Computed values

orthorhombic Hf₂NS (Pmm2) by vdW-DF2 => average volume per atom 16 Å^3/atom
α-CsSnI3 (Pm-3m), -1.2% uniaxial strain along [111] by PBEsol => average volume per atom 47 Å^3/atom; vs measured: unstrained CsSnI3 (Pnma): volume = 43.59 Å³/atom (300 K, diffraction)
trigonal TaSi₂CGe₂ (P3m1), P = 3 GPa by SevenNet-0 (machine-learned potential) => average volume per atom 15 Å^3/atom
tetragonal CuAgIn₂Cl₈ (P4̄) by PBEsol => average volume per atom 28 Å^3/atom
MgTiGeO5 (Amm2), +2.4% biaxial strain in the (010) plane by rigid-ion Morse (force field) => average volume per atom 12 Å^3/atom
In6AlAs4Sb3 (R3m), +1% biaxial strain in the (0001) plane by PET-OMat-S (machine-learned potential) => average volume per atom 32 Å^3/atom
orthorhombic Ni₂FeMn (Pmmm), (001) plane strained biaxially by +2% by MEAM (force field) => average volume per atom 12 Å^3/atom
VW3 (Cmmm) by AM05 => average volume per atom 15 Å^3/atom
monoclinic PbSi₂N₄ (P2₁/m) by PBEsol => average volume per atom 13 Å^3/atom
cubic PbGaNb₆ (Pm3̄) by MACE-MPA-0 (machine-learned potential) => average volume per atom 18 Å^3/atom
half-Heusler PtLuSb (F4̄3m) by CHGNet 0.3.0 (machine-learned potential) => average volume per atom 23 Å^3/atom
monoclinic GeSi₆C (Pm) by MACE-MPA-0 (machine-learned potential) => average volume per atom 18 Å^3/atom